First-principles data

We ran r2SCAN+rVV10 on SnVMoSe6 in P3m1 and found that its net spin moment is 0.13 μB per atom. We ran rVV10 on MnCl3 in P3212 (remark: not the ground state) and found that its net spin moment is 1.00 μB per atom. We ran DFT (PBEsol) on Li2FeCo3O8 in R3m and found that its net spin moment is 0.21 μB per atom. We ran DFT (PBEsol) on HfVO4 in P21 (ferromagnetic order) and found that its net spin moment is 0.17 μB per atom. When TiVP in Pnma is calculated with DFT (PBE), the net spin moment is 0.00 μB per atom. When BaMnAsCl in Cm is calculated with DFT-LDA, the net spin moment is 0.00 μB per atom. When W5Re12Fe12 in I-43m is calculated with DFT (PBE), the net spin moment is 0.71 μB per atom. We ran DFT (PBE) on LuNi5 in P6/mmm (uniaxial strain ε = +1% along [1-100]) and found that its net spin moment is 0.26 μB per atom. We ran DFT (PBE) on Ba2TiVS6 in P-3m1 and found that its net spin moment is 0.02 μB per atom. Experimentally, CoFe (Pm-3m) has a saturation moment per atom of 2.5 μB (0 K). When CoFe in R-3m is calculated with DFT (PBE), the net spin moment is 2.09 μB per atom. When InCrO3 in R3c is calculated with vdW-DF2, the net spin moment is 0.60 μB per atom. We ran WC on FeCoNi6 in P4/mmm and found that its net spin moment is 1.04 μB per atom. We ran PBE+U on Li3Co3TeO8 in C2/m and found that its net spin moment is 0.13 μB per atom. When Ni3Al2 in P4/mmm is calculated with DFT (PBE), the net spin moment is 0.02 μB per atom. When NbTi3O8 in C222 (applied [100]–[010] shear of +4.5%) is calculated with DFT (PBE), the net spin moment is 0.04 μB per atom. When MnFe2Ni9 in P-3m1 (under biaxial strain of +4.5% in the (0001) plane) is calculated with DFT (PBE), the net spin moment is 1.25 μB per atom. We ran DFT (PBEsol) on KFe2As2 in I4/mmm and found that its net spin moment is 0.34 μB per atom. We ran r2SCAN meta-GGA on Cs2RbFe2F9 in P63/mmc and found that its net spin moment is 0.71 μB per atom. In the lab, Fe (Im-3m) shows a saturation moment per atom of 2.22 μB (from saturation magnetisation). We ran DFT (PBEsol) on bcc Fe and found that its net spin moment is 2.12 μB per atom. Experimentally, BaYMn2O5 (P4/nmm) has a saturation moment per atom of 0.1056 μB (powder, magnetization). We ran BLYP on BaYMn2O5 in P4/mmm (remark: not the ground state) and found that its net spin moment is 0.86 μB per atom. We ran r2SCAN meta-GGA on Fe4P in Pm-3m and found that its net spin moment is 2.16 μB per atom. When BaPaO3 in Pm-3m is calculated with AM05, the net spin moment is 0.20 μB per atom. We ran PBE+U on Gd5Pd3Ni6As7 in P-6 and found that its net spin moment is 1.68 μB per atom. When KNaFeF4 in I4mm (uniaxial strain ε = -1% along [001]) is calculated with DFT (PBEsol), the net spin moment is 0.00 μB per atom. When NaCrP2S7 in C2 (+2.4% biaxial strain in the (001) plane, other dimensions held) is calculated with PBE0, the net spin moment is 0.27 μB per atom. In the lab, LaFeO3 (orthorhombic perovskite, Pnma) shows a saturation moment per atom of 0.0088 μB (single crystal, in a saturating field, weak ferromagnetic moment of canted antiferromagnet). We ran r2SCAN meta-GGA on cubic LaFeO3 in Pm-3m and found that its net spin moment is 0.81 μB per atom. We ran DFT-LDA on CdI2-type CoBr2 and found that its net spin moment is 0.99 μB per atom. We ran r2SCAN meta-GGA on Fe6PtAu in P4/mmm and found that its net spin moment is 2.20 μB per atom. When CrVO4 in P-421m (under biaxial strain of +2.4% in the (100) plane) is calculated with r2SCAN meta-GGA, the net spin moment is 0.50 μB per atom. When Li4Fe3CoSe8 in R-3m is calculated with vdW-DF-C09, the net spin moment is 0.19 μB per atom. We ran DFT (PBEsol) on Co2PtCu4 in R3m (-2.4% biaxial strain in the (0001) plane) and found that its net spin moment is 0.48 μB per atom. When BiSbCr2O6 in R3 is calculated with r2SCAN meta-GGA, the net spin moment is 0.60 μB per atom.